{"compound": "ordered Zr₀.₂₅Ti₀.₇₅O₂", "space_group": "No. 65", "method": "r2SCAN+D3(BJ)-ATM", "lowest zone-centre optic mode frequency (negative when imaginary) [cm-1]": -95.77}
{"compound": "ZnBi2GeO6", "space_group": "R3", "method": "DFT-PBEsol", "remark": "without LO-TO splitting", "ω_max(Γ) [cm-1]": 650}
{"compound": "HgZnSSe", "space_group": "R3m", "system": "-1% uniaxial strain along [0001]", "method": "DFT-PBEsol", "strain energy per atom [meV per atom]": 0.681, "σ (uniaxial, tension positive) [GPa]": -0.802}
{"compound": "chalcopyrite CdSnSb₂", "system": "+0.75% isotropic strain within the (001) plane", "method": "PET-MAD-S 1.6 (machine-learned potential)", "volume per atom [Å3/atom]": 35.1}
{"compound": "AgO2", "space_group": "P42/mnm", "method": "DFT-PBEsol", "volume per atom [Å3/atom]": 13.9}
{"compound": "I6 Sc1 V1", "space_group": "No. 162", "method": "DFT-r2SCAN", "remark": "doubtful: it includes the strain energy of another functional's geometry", "ΔHf [eV atom⁻¹]": -1.20}
{"compound": "D022 TaAl₃", "system": "-2% uniaxial deformation along [110]", "method": "DFT-PBEsol", "lowest zone-centre optic mode frequency (negative when imaginary) [cm-1]": 163.3}
{"compound": "ordered Sc₀.₅Al₀.₅N", "space_group": "No. 123", "system": "-1% isotropic strain within the (110) plane", "method": "DFT-PBE", "lowest zone-centre optic mode frequency (negative when imaginary) [cm-1]": 112.7}
{"compound": "Ta2AsP", "space_group": "Imm2", "method": "DFT-PBE", "volume per atom [Å3/atom]": 16.8}
{"compound": "Ge1 Si5", "space_group": "No. 156", "system": "at 1 GPa", "method": "GFN1-xTB (tight binding)", "volume per atom [Å3/atom]": 22.1}
{"compound": "InSbTe3", "space_group": "C2/m", "method": "PET-OMAD-S (machine-learned potential)", "remark": "doubtful: it includes the strain energy of another functional's geometry", "ΔHf [eV atom⁻¹]": -0.12}
{"compound": "Cd1 S1", "space_group": "No. 186", "system": "at 1 GPa", "method": "DFT (LDA)", "volume per atom [Å3/atom]": 23.4, "observed": "Cd1 S1 (F-43m) at ambient pressure: volume = 24.81 Å³/atom (diffraction)"}
{"compound": "Mo1 N3 Ta2", "space_group": "No. 174", "system": "constrained to the Ta₂NbN₃ lattice", "method": "DFT-PBE", "average nearest-neighbor distance ⟨dNN⟩ [angstrom]": 2.086, "mean Mo-site bond distance (CN = 6) [angstrom]": 2.187}
{"compound": "ordered Hg₀.₄Zn₀.₆Se₀.₂Te₀.₈", "space_group": "No. 44", "method": "HSEsol", "computed smallest direct gap [eV]": 0.931}
{"compound": "Au1 Ga1 Se1 Te1", "system": "isolated sheet", "method": "DFT-PBEsol", "density of electronic states g(E) within roughly 0.2 eV on either side of the Fermi level [states/eV per atom]": 0.600}
{"compound": "Ge1 Mg1 N4 Si1 Sn1", "space_group": "No. 8", "system": "+2% isotropic strain within the (001) plane", "method": "DFT-PBEsol", "remark": "doubtful", "hole conductivity effective mass (directional harmonic mean) [m₀]": 0.636}
{"compound": "N2 Sb1 Zr2", "space_group": "No. 139", "system": "at 2 GPa", "method": "DFT-r2SCAN", "volume per atom [Å3/atom]": 17.5}
{"compound": "SnBi2Se4", "space_group": "Fmmm", "method": "DFT-PBEsol", "ρ [g/cc]": 7.150, "average nearest-neighbor distance ⟨dNN⟩ [angstrom]": 2.899}
{"compound": "zinc-blende ZnO", "system": "-1% isotropic strain within the (111) plane", "method": "RPBE", "volume per atom [Å3/atom]": 12.7, "observed": "unstrained ZnO (P63mc): volume = 11.90 Å³/atom (298 K, diffraction)"}
{"compound": "Si5Ge2Sn3", "space_group": "R3m", "system": "at 3 GPa", "method": "DFT (LDA)", "computed bandgap [eV]": 0.00}
{"compound": "Na4MoWO8", "space_group": "F-43m", "system": "+2.4% uniaxial strain along [110], other dimensions held", "method": "DFT-PBEsol", "computed bandgap [eV]": 4.49}
{"compound": "LiSbO2", "space_group": "R-3m", "method": "SevenNet-l3i5+D3(BJ) (machine-learned potential)", "bulk modulus B0 [GPa]": 81}
{"compound": "B5 P6 Sb1", "space_group": "No. 8", "method": "DFT-r2SCAN", "density of electronic states g(E) within roughly 0.4 eV on either side of the Fermi level [states/eV per atom]": 0.136}
{"compound": "Ge1 Se1", "system": "isolated sheet, both in-plane lattice constants changed by +1.5%", "method": "DFT-PBEsol", "strain energy per atom [meV per atom]": 3.492, "average in-plane stress (tensile positive) [N/m]": 0.945}